Calculated properties

At the PBE0 level, rhombohedral scandium bismuth aluminum oxide (ScBiAl2O6) (R3, rhombohedral) (+1.6% uniaxial deformation along [0001]) (remark: doubtful: the step to a band edge, which was taken from another method's bands, may not hold here) shows a theoretical smallest direct gap of 5.191 eV.
According to PBE+U, tetragonal Gd5Cu2Hg intermetallic (I4/mcm, tetragonal) has a heat of formation of -0.2 eV/atom.
According to PBE, hexagonal BaBPF10 (P-62m, hexagonal) ((0001) in-plane biaxial strain of +1.5%, no out-of-plane cell relaxation) has an average nearest-neighbor distance of 1.637 Å, a minimum distance from Ba to its nearest neighbors of 2.696 Å and a largest Ba–ligand distance in the first coordination shell of 3.075 Å.
According to PBE, orthorhombic niobium titanium oxide (NbTi3O8) (C222, orthorhombic) (-0.5% biaxial strain parallel to (001)) (remark: doubtful) has a N(E) within ~0.4 eV of EF of 0.346 states/eV per atom and a spin polarisation near the Fermi level of 20.69 %.
According to PBE+U, triclinic lithium nickel iridium oxide (LiNiIrO4) (P1, triclinic) has a cell volume per atom of 11 Å3/atom.
At the PBEsol+SOC level, tetragonal KMgBi intermetallic (P4/nmm, tetragonal) shows a bulk modulus of 20 GPa.
According to revTPSS, a 2D slab of ScSbSeTe2 (in-plane εxx = εyy = +1.2%) (remark: doubtful) has a CBM depth below vacuum of 5.1 eV.
According to optB88-vdW, B2 MnRh has a magnetic moment per atom of 2.0 μB/atom.
According to LDA, orthorhombic molybdenum vanadium rhenium sulfide (Mo2VReS8) (Pmm2, orthorhombic) ((010) in-plane biaxial strain of +2.4%, no out-of-plane cell relaxation) has a N(E) within ~0.4 eV of EF of 0.369 states/eV per atom.
At the PET-MAD-S 1.6 (machine-learned potential) level, cubic Ba2BiTaO6 shows a cell volume per atom of 16 Å3/atom.
At the LDA level, trigonal Ge2Sb2Te5 (remark: doubtful: it includes the strain energy of another functional's geometry) shows a heat of formation of -0.1 eV/atom. Experimentally, it has a formation enthalpy of -96.16 kJ/mol (layered tetradymite-like, 298 K, silver-saturated, extrapolated from 455-505 K, EMF of galvanic cells).
At the r2SCAN level, CsCl-type OsSi shows a cell volume per atom of 13 Å3/atom. When OsSi (P213) is measured, the volume is 13.22 Å³/atom (diffraction).
At the PBE level, a 2D slab of In3GaSe3S (in-plane εxx = εyy = -1.2%) shows an electron band mass of 0.20 m_e.
At the r²SCAN+rVV10 level, hexagonal CsMgCl3 (+1.5% uniaxial deformation along [0001]) shows an electron band mass of 0.37 m_e.
According to PBEsol, CuAu-ordered InGaSb2 (P-4m2) has a heat of formation of -0.1 eV/atom.
According to PBEsol, ZrTa3Si4 (Pmm2) has a heat of formation of -0.4 eV/atom.
According to HSE06@PBE, monoclinic ordered Na0.5Li0.5C (C2/c, monoclinic) has a theoretical smallest direct gap of 4.778 eV.
According to PBE, tetragonal GeScInTe4 (I-4m2, tetragonal) has a N(E) within ~0.2 eV of EF of 0.423 states/eV per atom.
At the PBEsol level, orthorhombic CsInSeTe (Fmmm, orthorhombic) shows a cell volume per atom of 35 Å3/atom.
At the HSE06@PBE level, rhombohedral Ca3AsPO8 (R3m, rhombohedral) ([11-20] axis strained by +3%, remaining dimensions unchanged) shows a theoretical smallest direct gap of 6.218 eV.
According to rev-vdW-DF2, trigonal MoSSe (P-3m1, trigonal) has a lowest q = 0 optical phonon frequency ν_opt (minus sign if imaginary) of 26.55 cm-1.
At the HSE06@PBE level, Zn2SSe (Pmn21) (-0.8% biaxial strain in the (010) plane) shows a theoretical bandgap of 2.7 eV.
At the B3LYP level, t-HfO2 (-1.6% uniaxial deformation along [100]) shows a theoretical bandgap of 6.6 eV. In the lab, unstrained HfO2 (amorphous) shows a band gap of 5.7 eV (electron energy loss spectroscopy).
At the r2SCAN level, Sr2TiSnO6 (Fm-3m) (remark: doubtful: it includes the strain energy of another functional's geometry) shows a heat of formation of -3.0 eV/atom.
According to GFN1-xTB (tight binding), tetragonal ordered In0.5Ga0.5N (P-4m2, tetragonal) has a bulk modulus of 87 GPa.
According to PBEsol, w-AlN (-0.5% uniaxial deformation along [1-100]) has a mean ε_trans of 0.128 %.
At the PBEsol level, FeTi2Te3Se (Cm) shows a magnetic moment per atom of 0.3 μB/atom.
According to PBEsol, NaCl-type CsBr (under an applied pressure of 1 GPa) has a unit-cell parameter a of 7.034 Å, a crystal density of 4.062 g/cc, an average nearest-neighbor distance of 3.517 Å, a minimum distance from Cs to its nearest neighbors of 3.517 Å, a largest Cs–ligand distance in the first coordination shell of 3.517 Å and a change in cell volume of -6.437 %. As measured, CsBr (CsCl type, Pm-3m) at ambient pressure has a density of 4.44 g/cm³ (293 K). As measured, CsBr (β, rock-salt, Fm-3m) at ambient pressure has a = 7.23 Å.
At the PET-MAD-S 1.6 (machine-learned potential) level, monoclinic Pb2ZrGeN4 (Cm, monoclinic) (-2% biaxial strain parallel to (100)) shows a cell volume per atom of 16 Å3/atom.
According to PBEsol, orthorhombic gold scandium hafnium oxide (AuScHf2O6) (Pmm2, orthorhombic) has a theoretical bandgap of 1.4 eV.
According to revPBE, rhombohedral nickel cobalt oxide (NiCoO2) (R-3m, rhombohedral) (lattice parameters set to PtCoO2 values) has an average Fermi velocity of 1.471 10⁵ m/s and a highest spin moment of any atom of 0.819 μ_B.
At the LDA level, rhombohedral bismuth indium oxide (BiIn3O6) (R3, rhombohedral) (+2% biaxial strain parallel to (0001)) shows a cell volume per atom of 14 Å3/atom.